Calculated properties

Ba2ZrTiO6 in #225 (-1.6% (110) biaxial strain) was studied in PBEsol (remark: without LO-TO splitting), where its highest-frequency Γ mode without LO–TO splitting equals 808 cm-1.
NbMo3S8 in #44 ((010) in-plane biaxial strain of +2.4%, no out-of-plane cell relaxation) was studied in PBE+D3(BJ), where its strain energy equals 16.32 meV atom⁻¹ and its mean in-plane stress σ∥ (positive = tensile) equals 5.913 GPa.
GdCo2Si2 in #139 (uniaxial strain ∥ [001]: +2.4%) was studied in PBE, where its strain averaged over the two transverse directions equals -0.640 %.
CdHgZn2S4 in Cm was studied in PBEsol, where its calculated energy band gap equals 0.73 eV.
A sheet of ZrSn2Se6 was studied in WC, where its calculated energy band gap equals 0.21 eV.
CsLiZnF4 in P4/mmm (at 8 GPa) was studied in r2SCAN, where its cell volume per atom equals 14.0 Å3/atom.
In the lab, Hf (P63/mmc) shows a volume of 22.35 Å³/atom (diffraction). hcp Hf in #194 was studied in PBE, where its cell volume per atom equals 22.5 Å3/atom.
Within PET-OMat-S (machine-learned potential), CsRbPb2Cl6 in P4/mmm is found to have a cell volume per atom of 37.5 Å3/atom.
Mg2SbSe2 in #194 was studied in r²SCAN+D4, where its cell volume per atom equals 25.2 Å3/atom.
LaNdCrO4 in #107 was studied in SevenNet-0 (machine-learned potential), where its incompressibility equals 137 GPa.
Within LAK, KMoTl2F6 in Fm-3m is found to have a magnetic moment per atom of 0.30 μB/atom.
Within PBE, Sn4SSeTe2 in Pm (remark: doubtful: it includes the strain energy of another functional's geometry) is found to have a formation enthalpy of -0.29 eV per atom.